Simulation summary

Compound & Space group & Case & Functional & Remark & Result & measured \\
\hline
tetragonal Zn3PbS4 & No. 121 & - & r²SCAN+rVV10 & - & magnetization M 0.00 μB/atom & - \\
rhombohedral Ga28As6P21N & No. 146 & (14-50) slab & r²SCAN & - & surface energy γ 0.86 J/m² & - \\
orthorhombic HfNaBO4 & No. 62 & - & HSE & - & magnetization M 0.00 μB/atom & - \\
monoclinic KC2Sb & No. 11 & - & r²SCAN & - & bulk modulus 35 GPa & - \\
triclinic Hg10GdLiSe4S8 & No. 1 & - & r²SCAN+rVV10 & - & elastic shear modulus 11 GPa; E-modulus 30 GPa & - \\
orthorhombic PbInTlRh & No. 20 & - & r²SCAN & - & bulk modulus 53 GPa & - \\
orthorhombic VLi2F6 & No. 62 & (110) slab & HSE06, as a correction to r²SCAN+rVV10 & - & ionization energy (HSE06) 9.22 eV; EA (HSE06, most stable surface) 5.78 eV & - \\
tetragonal Ni2Sm2Li & No. 127 & - & GGA-PBEsol & 4f moments left out & magnetization M 0.00 μB/atom & - \\
rhombohedral Sn2Ra3Te6 & No. 167 & - & HSE & - & magnetization M 0.00 μB/atom & - \\
orthorhombic ZnIrCa & No. 63 & - & r²SCAN & - & magnetization M 0.00 μB/atom & - \\
orthorhombic SnLaGe & No. 63 & (111) slab, alternative termination & r²SCAN & - & surface energy γ 0.73 J/m² & - \\
cobalt talc (Co3Si4O12H2) & No. 2 & scheme: MBD-FI, parts: layers & HSE06 without dispersion (on r²SCAN+U+rVV10's structures) & - & exfoliation energy E_exf at the HSE06 level with no vdW term -3.7 meV/Å² & - \\
monoclinic ordered Hf2.5Zr0.5S4 & No. 8 & - & r²SCAN & - & ρ 7.58 g/cc; E_compound − E_competing phases 60 meV atom⁻¹; cohesive energy per atom 6.07 eV atom⁻¹; density of states at the Fermi level 0.30 per eV per atom & - \\
Cu16Cd7PtSi8Te8S24 & Cm & (110) surface & r²SCAN & - & surface energy γ 0.41 J/m² & - \\
monoclinic Al6Mg9Na8SiP16 & No. 8 & - & r²SCAN & - & ΔEf -0.77 eV atom⁻¹ & - \\
orthorhombic CuKS & No. 62 & - & HSE & - & theoretical smallest direct gap 2.98 eV & - \\
KAg3GaTa3O12 & P21/m & - & r²SCAN & - & bulk modulus 192 GPa & - \\
Ni2In2Ga & P-3m1 & - & r²SCAN & - & bulk modulus 119 GPa & - \\
rhombohedral AuYO2 & No. 166 & - & r²SCAN & - & ρ 8.00 g/cc; E_compound − E_competing phases 60 meV atom⁻¹; cohesive energy per atom 5.75 eV atom⁻¹ & - \\
W24N47Cl & P1 & - & r²SCAN & - & theoretical SOC-corrected band gap 0.46 eV & - \\
hexagonal Nb2Hf2C3As & No. 194 & - & GGA-PBEsol & - & ρ 10.39 g/cc; E_compound − E_competing phases 14 meV atom⁻¹; density of states at the Fermi level 0.51 per eV per atom & - \\
orthorhombic AlZnCu2Pt4 & No. 65 & (011) slab & r²SCAN & - & WF 5.10 eV & - \\
delafossite GaCuO2 & - & - & HSE & - & theoretical smallest direct gap 3.80 eV; theoretical SOC-corrected band gap 2.42 eV; ρ 6.25 g/cc; E_compound − E_competing phases -20 meV atom⁻¹ & band gap = 2.55 eV (powder, optical absorption), density = 6.034 g/cm³ (X-ray); GaCuO2 (Pna21): optical gap = 1.47 eV (at an unstated temperature, by diffuse reflectance, on a powder) \\
ZnWO4 & P2/c & - & r²SCAN & - & ΔEf -2.14 eV atom⁻¹ & formation enthalpy = -1235 kJ/mol (298 K) \\